compound, space group, case, theory, remark, result, experimental value
La2Th4Pb2C, I4/mmm, -, r2SCAN+rVV10, -, crystallographic density Dx 10.56 g/cc; energy relative to the most stable decomposition products 198 meV per atom; atomization energy per atom 5.61 eV atom⁻¹; total DOS at the Fermi energy 1.17 per eV per atom, -
Cs2SbCl6, Fm-3m, -, r2SCAN+rVV10, -, net magnetic moment μ 0.00 μB per atom, -
tetragonal LaCoSi, No. 129, -, r²SCAN, -, net magnetic moment μ 0.00 μB per atom, -
tetragonal RhPtCd₂H₂, No. 123, -, r²SCAN, -, volume per atom 12.5 Å³/atom, -
Rb2Mg(TeO3)2, R-3m, -, r2SCAN+rVV10, -, volume per atom 17.3 Å³/atom, -
rhombohedral Li₅ZrN₃, No. 160, -, r²SCAN, -, volume per atom 9.4 Å³/atom, -
MoO3, Cmcm, -, r²SCAN, -, volume per atom 13.1 Å³/atom, MoO3 (Pnma): volume 12.69 Å³/atom (diffraction)
BaCa2N2, P-3m1, -, r2SCANh, -, volume per atom 19.9 Å³/atom, -
hexagonal YZrO₂N, No. 185, -, DD-r2SCANH with spin-orbit coupling, -, DD-r2SCANH minimum direct gap minus fundamental gap 0.00 eV, -
BaCr2P2, I4/mmm, -, r²SCAN, -, E_form -0.84 eV atom⁻¹, -
orthorhombic EuPtAl, No. 62, -, r²SCAN, -, net magnetic moment μ 2.34 μB per atom, -
orthorhombic Cs₂LuCl₅, No. 70, -, GGA-PBE, -, net magnetic moment μ 0.00 μB per atom, -
Mg3CrS4, I4/mcm, -, HSE, -, calculated energy band gap 2.11 eV, -
tetragonal Ga₂TeSe₂, No. 109, -, HSEsol, -, E_form -0.61 eV atom⁻¹, -
tetragonal RbYTe₄, No. 125, -, r2SCAN+rVV10, -, volume per atom 35.0 Å³/atom, -
tetragonal NbNi₅Te₂, No. 139, compare: mixture, PBE against the same mixture, -, energy above the competing phase assemblage with the Perdew-Burke-Ernzerhof functional 5 meV per atom, -
rhombohedral NiPtCl₆, No. 148, -, r2SCAN+U, the magnetic order is undecided, maximum on-site magnetic moment 1.66 Bohr magnetons; μ_0M_s 0.14 T; magnetic energy difference ΔE = E_other − EFM (lowest-energy other order) 0.0 meV per magnetic atom, -
tetragonal VFe₃Ni₄, No. 139, -, r2SCAN+rVV10, -, E_form -0.12 eV atom⁻¹, -
monoclinic Li₃AlS₃, No. 5, -, r2SCAN+rVV10, -, volume per atom 17.8 Å³/atom, -
rhombohedral Eu₉O₆N₂Cl₂, No. 166, -, GGA-PBE, -, net magnetic moment μ 3.21 μB per atom, -
rhombohedral ScAsO₃, No. 160, -, r2SCAN+rVV10, -, net magnetic moment μ 0.00 μB per atom, -
hexagonal Ti₆PdSb, No. 194, -, r²SCAN, -, crystallographic density Dx 6.26 g/cc; atomization energy per atom 4.69 eV atom⁻¹; total DOS at the Fermi energy 0.688 per eV per atom, -
TmRh4B4, P42/nmc, -, GGA-PBE, -, crystallographic density Dx 9.88 g/cc; energy relative to the most stable decomposition products 9 meV per atom; total DOS at the Fermi energy 0.48 per eV per atom, -
rhombohedral LuYCl₆, No. 148, -, r2SCAN0, -, calculated energy band gap 7.15 eV, -